Calculated properties

At the r²SCAN level, triclinic bismuth niobate in P-1 ((010) biaxial strain, ε = -1%) shows a calculated VBM–CBM gap of 2.88 eV. In the lab, BiNbO4 (P-1) shows an optical gap of 3.36 eV (at an unstated temperature, by diffuse reflectance, on a polycrystal).
At the GGA-PBEsol level, Al2CuAgO4 in P-6m2 (remark: doubtful) shows a harmonic mean of the directional hole effective masses of 6.615 m0.
According to r²SCAN, triclinic ZnAg<sub>2</sub>Br<sub>2</sub>I<sub>2</sub> in P1 has a calculated minimum direct band gap of 2.475 eV.
According to r²SCAN, VRuCoNi in Pmmm (remark: doubtful) has an enthalpy of formation of -0.18 eV per atom.
At the HSE level, Mg3YTe4 in Cmmm (remark: doubtful: it includes the strain energy of another functional's geometry) shows an enthalpy of formation of -1.07 eV per atom.
At the GGA-PBEsol level, Y2ZrP3 in P-3m1 shows an enthalpy of formation of -1.61 eV per atom.
According to DFT-LDA, tetragonal Pb<sub>3</sub>ZnPt<sub>4</sub>Y<sub>2</sub> in P-4m2 has a calculated VBM–CBM gap of 0.00 eV.
According to HSE, monoclinic SnZnCu<sub>2</sub>S<sub>2</sub>Se<sub>2</sub> in C2 has a calculated VBM–CBM gap of 0.92 eV.
At the GGA-PBEsol level, monoclinic NbTi<sub>5</sub>C<sub>2</sub> in Pm shows an a of 3.058 Å, a cell length b of 4.192 Å, a cell parameter along the c axis of 8.960 Å, a crystal density of 5.166 g/cm³, a mean nearest-neighbour distance of 2.079 Å and a β angle of the conventional unit cell of 94.45 degrees.
At the r2SCAN+rVV10 level, rhombohedral ZnNi<sub>2</sub>AuSc<sub>4</sub> in R-3m shows a calculated VBM–CBM gap of 0.00 eV.
At the GGA-PBEsol level, tetragonal Fe<sub>3</sub>W in P4/mmm shows an atomic volume of 12.1 Å3/atom.
According to HSE, trigonal Cd<sub>2</sub>PbSe<sub>2</sub>Te in P3m1 has a calculated VBM–CBM gap of 0.33 eV.